DFT results

[r2SCAN] MgFe2O3 (space group C2/m), at 4.5 GPa (remark: not the ground state): volume per atom = 9 Å³/atom
[r2SCAN] Fe2As2O7 (space group C2/m) (remark: doubtful: it relaxed to a cell whose proportions differ from the given one's by over 8%): volume per atom = 12 Å³/atom
[r2SCAN] YPd (space group Cmcm), -1.2% uniaxial strain parallel to [010]: volume per atom = 22 Å³/atom
[SevenNet-0 (machine-learned potential)] InAl3PSb3 (space group R3m): volume per atom = 29 Å³/atom
[HSE06] GeB2ZrS3O3 (space group P1): volume per atom = 18 Å³/atom
[r2SCAN] Rb2LiScF6 (space group Fm-3m): volume per atom = 14 Å³/atom
[HSE06+D3(BJ)] Sn4Se5S (space group P2/m): volume per atom = 24 Å³/atom
[PBEsol] ordered Sn0.25Ge0.75 (space group R3m): volume per atom = 26 Å³/atom
[SevenNet-l3i5 (machine-learned potential)] Ni5AuSn6 (space group R-3), -1.5% (0001) biaxial strain: volume per atom = 18 Å³/atom
[SevenNet-0 (machine-learned potential)] TaNb2Ru3Ni3Cu3 (space group P-1) (remark: doubtful: it relaxed to a cell whose proportions differ from the given one's by over 8%): volume per atom = 14 Å³/atom
[PBEsol] VIr2Rh (space group P4/mmm), +1% (110) biaxial strain: volume per atom = 14 Å³/atom
[AM05] Ru2Cu2Zn3Cd (space group Fmmm): volume per atom = 13 Å³/atom
[BEEF-vdW] TaV5 (space group P-3m1): volume per atom = 14 Å³/atom
[PET-MAD-S 1.6+D3(BJ) (machine-learned potential)] HfPtSi (space group F-43m), 10 GPa: volume per atom = 17 Å³/atom [measured: HfPtSi (Pnma) at ambient pressure: volume 15.91 Å³/atom (diffraction)]
[PBEsol] Cu2ZnICl3 (space group Cm): volume per atom = 23 Å³/atom
[PBEsol] HgCd2S2Te (space group P3m1): volume per atom = 28 Å³/atom
[PBEsol] MgSnF6 (space group Fm-3m), 8 GPa: volume per atom = 14 Å³/atom
[HSEsol] Ba2Mg3Al (space group R-3m): volume per atom = 31 Å³/atom [measured: Ba2Mg3Al (P63/mmc): volume 29.41 Å³/atom (293 K, diffraction)]
[r2SCAN] ordered In0.5Ga0.5P (space group Cmmm), 6 GPa: volume per atom = 22 Å³/atom
[MEAM (force field)] Si5C (space group P-6m2), -3% uniaxial strain along [1-100]: volume per atom = 16 Å³/atom
[r2SCAN] CrB-type YSi (space group Cmcm): volume per atom = 22 Å³/atom
[BEEF-vdW] In5NAs3Sb (space group R3m), 2 GPa: volume per atom = 28 Å³/atom
[PBEsol] α-Zn3V2O8: volume per atom = 11 Å³/atom
[r2SCAN] SrCaLi2Sn2 (space group P-3m1): volume per atom = 27 Å³/atom